compound; symmetry; system; method; volume [Å³ per atom]; expt.
BaMnCO3F2; P6_3/m; spins alternating (0001) planes; GGA-PBEsol; 12.6; BaMnCO3F2 (P63/m): volume 12.95 Å³/atom (diffraction)
Co2NiCu2Al5; Cm; -; GGA-PBEsol; 12.9; -
CsPdO6Cl; P312; -; GGA-PBEsol; 15.2; -
CoNiCu; P3m1; at 12 GPa; rMS-RPBEl; 10.4; -
LuInCl6; C2/c; -; r²SCAN+D3(BJ); 27.4; -
FePt2B; Pnma; -; PET-OMat-S (machine-learned potential); 12.5; -
Co2NiCuAl4; Amm2; -; r²SCAN+rVV10; 11.7; -
ordered Ge0.8Si0.2C; Cm; -; GFN1-xTB (tight binding); 12.5; -